Within r2SCAN, CsLa₄AlTiTa₄O₂₀ (space group P-1) is found to have an enthalpy of formation of -3.37 eV per atom.
ZnPdO₃ (space group R-3) was studied in HSE06, where its calculated VBM–CBM gap equals 2.88 eV.
Experiment gives NaGaO2 (Pna21) a volume of 13.12 Å³/atom (diffraction). Within r2SCAN+rVV10, NaGaO₂ (space group Pnma) is found to have an atomic volume of 10.7 A^3/atom.
In₂AlI₅ (space group C2/m) was studied in r2SCAN, where its atomic volume equals 44.9 A^3/atom.
Within r2SCAN+rVV10, Ba₅Hg₃O (space group P4/nmm) is found to have a bulk elastic modulus of 27 GPa.
MnAg₃Au₂ (space group C2/m) was studied in r2SCAN, where its highest magnetic moment on any atom equals 4.34 Bohr magnetons, its saturation magnetization equals 0.00 T, its spin polarization ratio at the Fermi energy (absolute value) equals 0.00 % and its energy by which FM order is favored over the best competing order equals -20 meV per magnetic atom.
Within r2SCAN+rVV10, CsScTe₂ (space group R-3m) is found to have a volumetric mass density of 5.07 g cm⁻³, a decomposition energy ΔEd (compound minus competing phases) of -34 meV/atom and a cohesive energy per atom of 3.98 eV per atom.
Within r2SCAN, RbBaCaH₃S (space group P4/nmm) is found to have a volumetric mass density of 3.10 g cm⁻³, a decomposition energy ΔEd (compound minus competing phases) of 17 meV/atom and a cohesive energy per atom of 3.16 eV per atom.